Calculated properties

F7Fe3Li3O in Cc was studied in r²SCAN, where its maximum site-projected spin moment equals 3.650 μB.
Within r²SCAN, perovskite CaMnO3 in Pnma (remark: not the ground state) is found to have a maximum site-projected spin moment of 2.784 μB. Experiment gives it an ordered moment of 2.7 μB (perovskite, for Mn, 97% of Mn as Mn4+).
Fe5P5Sr4 in Cmcm was studied in PBE, where its maximum site-projected spin moment equals 2.500 μB.
Within PBE+U, Fe4O9Ta2 in P1 is found to have a maximum site-projected spin moment of 3.750 μB.
Within PBE, spinel Cr2MnS4 (on the lattice of HgCr2S4) (remark: doubtful) is found to have a maximum site-projected spin moment of 4.153 μB. Experimentally, unstrained Cr2MnS4 (Fd-3m) has an ordered moment of 4.7 μB (powder, for Mn, 4.2 K, neutron diffraction).
Within PBE, Cs2Mg5V2Sn in I4/mmm is found to have a maximum site-projected spin moment of 3.080 μB.
CrLiO6Si2 pyroxene in C2/c (spins ferromagnetic) was studied in r2SCAN+rVV10, where its maximum site-projected spin moment equals 2.381 μB. Experimentally, CrLiO6Si2 (monoclinic pyroxene, low-temperature, P21/c) has an ordered moment of 2.06 μB (powder, for Cr, neutron diffraction).
monoclinic Cr3S4 was studied in HSE06 (remark: not the ground state), where its maximum site-projected spin moment equals 3.288 μB. Experiment gives Cr3S4 (C2/m) an ordered moment of 2.3 μB (monoclinic, for Cr, neutron diffraction).
Cd2EuSb2 in P-3m1 (at 6 GPa) was studied in LDA+U, where its maximum site-projected spin moment equals 6.753 μB.
Within RPBE, La2NiO6Ti in P4/mmm (remark: doubtful) is found to have a maximum site-projected spin moment of 0.461 μB. When La2NiO6Ti (P21/c) is measured, the ordered moment is 2.05 μB (for Ni, 1.5 K, neutron powder diffraction).
cubic MnO3Sr was studied in PBEsol (remark: not the ground state), where its maximum site-projected spin moment equals 2.603 μB. Measurements on MnO3Sr (Pm-3m) find an ordered moment of 2.6 μB (cubic, for Mn, 77 K).
A sheet of NiSnO2Cl2 (+1.5% uniaxial strain along a shortest lattice vector) was studied in PBE, where its maximum site-projected spin moment equals 1.551 μB, its strain energy equals 1.676 meV/atom and its uniaxial stress (tension positive) equals 1.504 N/m.
CoO4Rh2 in Fd-3m (at 6 GPa) was studied in PBE, where its maximum site-projected spin moment equals 2.220 μB. Experiment gives CoO4Rh2 (cubic spinel, Fd-3m) at ambient pressure an ordered moment of 3.11 μB (for Co, 4 K, neutron powder diffraction).
Within HSEsol, spinel CdCr2S4 in Fd-3m is found to have a maximum site-projected spin moment of 3.139 μB. As measured, it has an ordered moment of 3 μB (normal cubic spinel, single crystal, for Cr, 2 K, SQUID magnetometry).
CoFO3Se in P21/c was studied in PBE+U, where its maximum site-projected spin moment equals 3.110 μB.
MnSe in R-3m was studied in PBEsol+U, where its maximum site-projected spin moment equals 4.487 μB.
Mn3Sn in P63/mmc (-0.5% biaxial strain in the (0001) plane) was studied in PBEsol, where its maximum site-projected spin moment equals 1.651 μB, its strain energy equals 0.857 meV/atom and its mean in-plane normal stress in the tension-positive convention equals -1.822 GPa. In the lab, unstrained Mn3Sn (P63/mmc) shows an ordered moment of 3 μB (for Mn, by neutron diffraction).
Ca2NiO6W in I4/m (on the lattice of Sr2NiWO6) was studied in PBE, where its maximum site-projected spin moment equals 1.589 μB. Experimentally, unstrained Ca2NiO6W (P21/c) has an ordered moment of 1.94 μB (for Ni, 10 K, neutron powder diffraction).
CoF6GaK in Imma was studied in r²SCAN, where its maximum site-projected spin moment equals 2.760 μB.
Within PBE+U, LiEu2Sn7 in P-4m2 is found to have a maximum site-projected spin moment of 6.760 μB.
Within PBE+U, AuLi4NiO5 in Cmcm is found to have a maximum site-projected spin moment of 1.870 μB.
Within PBE+U, EuIn9Ir2 in P6/mmm is found to have a maximum site-projected spin moment of 6.770 μB.
Within r²SCAN, FeGeO4Rb in Pnma is found to have a maximum site-projected spin moment of 4.030 μB.
Within HSEsol, an isolated sheet of ClCrP (+3% uniaxial strain in its plane, at right angles to a shortest lattice vector) is found to have a maximum site-projected spin moment of 2.890 μB.